{"formula": "CuAs11S12Br12", "sg": "P1", "xc": "HSE06+D3", "remark": "the magnetic order is undecided", "magnetization M [μB/atom]": 0.06}
{"formula": "iridium nitride (Ir2N)", "sg": "P-3m1", "xc": "r2SCAN+rVV10", "magnetization M [μB/atom]": 0.00}
{"formula": "strontium tungsten nitride (SrWN2)", "sg": "P63/mmc", "xc": "DFT-r2SCAN", "magnetization M [μB/atom]": 0.00}
{"formula": "CsIn2SbTe2", "sg": "P-4m2", "xc": "r2SCAN+rVV10", "magnetization M [μB/atom]": 0.00}
{"formula": "Fe3GaC", "sg": "R-3m", "xc": "DFT-r2SCAN", "magnetization M [μB/atom]": 0.00}
{"formula": "Sr7CrTa4V4O24", "sg": "Pc", "xc": "r2SCAN+U", "magnetization M [μB/atom]": 0.00}
{"formula": "MgCdBe2S4", "sg": "Pc", "xc": "DFT-r2SCAN", "magnetization M [μB/atom]": 0.00}
{"formula": "intermetallic Mg5Pt6Pb", "sg": "P4/nmm", "xc": "DFT-r2SCAN", "magnetization M [μB/atom]": 0.00}
{"formula": "Ba3Rh4Zn4", "sg": "I-43m", "xc": "DFT-r2SCAN", "magnetization M [μB/atom]": 0.00}
{"formula": "CaFe2O4-type strontium scandate", "xc": "DFT-r2SCAN", "magnetization M [μB/atom]": 0.00}
{"formula": "La2SbN", "sg": "P21/m", "xc": "DFT-r2SCAN", "magnetization M [μB/atom]": 0.00}
{"formula": "Ac3GeS2", "sg": "Pmma", "xc": "DFT-r2SCAN", "magnetization M [μB/atom]": 0.00}
{"formula": "MgHg10TcSe4S8", "sg": "P1", "xc": "r2SCAN+rVV10", "magnetization M [μB/atom]": 0.00}
{"formula": "lanthanum niobium oxide (LaNb3O6)", "sg": "P63/mcm", "xc": "DFT-r2SCAN", "magnetization M [μB/atom]": 0.00}
{"formula": "FeAsO4", "sg": "Pnma", "xc": "r2SCAN+U", "magnetization M [μB/atom]": 0.00}
{"formula": "indium gallium tungsten telluride (InGaW6Te6)", "sg": "Pm", "xc": "DFT-r2SCAN", "magnetization M [μB/atom]": 0.00}
{"formula": "Ag15Al16Se24S8Br", "sg": "P1", "xc": "r2SCANh", "magnetization M [μB/atom]": 0.00}
{"formula": "CeBi8Fe7(BO3)16", "sg": "P-1", "xc": "r2SCAN+U", "remark": "the magnetic order is undecided", "magnetization M [μB/atom]": 0.06}
{"formula": "lithium metazirconate", "sg": "C2/m", "xc": "DFT-r2SCAN", "magnetization M [μB/atom]": 0.00}
{"formula": "KCuSc2S4", "sg": "Cmcm", "xc": "DFT-HSE06", "magnetization M [μB/atom]": 0.00}
{"formula": "LaPt4Hg", "sg": "Cmmm", "xc": "DFT-r2SCAN", "magnetization M [μB/atom]": 0.00}
{"formula": "scandium platinum germanide (Sc2PtGe6)", "sg": "Cmmm", "xc": "DFT-r2SCAN", "magnetization M [μB/atom]": 0.00}
{"formula": "silver antimonate", "sg": "F-43m", "xc": "DFT-r2SCAN", "magnetization M [μB/atom]": 0.00}
{"formula": "CALYO", "sg": "Aem2", "xc": "DFT-r2SCAN", "magnetization M [μB/atom]": 0.00}
{"formula": "Cs11Be3Ge4F13", "sg": "R3", "xc": "DFT-r2SCAN", "magnetization M [μB/atom]": 0.00}
{"formula": "caesium oxide", "sg": "Pnma", "xc": "r2SCAN+rVV10", "magnetization M [μB/atom]": 0.00}
{"formula": "HoCuO2", "sg": "P21/c", "xc": "DFT-r2SCAN", "remark": "4f moments left out", "magnetization M [μB/atom]": 0.00}
{"formula": "η-manganese(II) nitride", "xc": "DFT-r2SCAN", "magnetization M [μB/atom]": 0.00}
{"formula": "alpha-sodium ferrite", "xc": "r2SCAN+U+rVV10", "magnetization M [μB/atom]": 0.00, "experimental value": "saturation moment per atom = 1.25 μB (in a saturating field, pulsed-field magnetization to 25 T)"}
{"formula": "LiAl4Sb4I", "sg": "Pmn21", "xc": "r2SCAN+rVV10", "magnetization M [μB/atom]": 0.00}
{"formula": "rhodium indium arsenide (Rh5InAs2)", "sg": "Pbam", "xc": "r2SCAN+rVV10", "magnetization M [μB/atom]": 0.00}
{"formula": "scandium tantalum nitride (ScTa2N)", "sg": "I4/mmm", "xc": "DFT-r2SCAN", "magnetization M [μB/atom]": 0.00}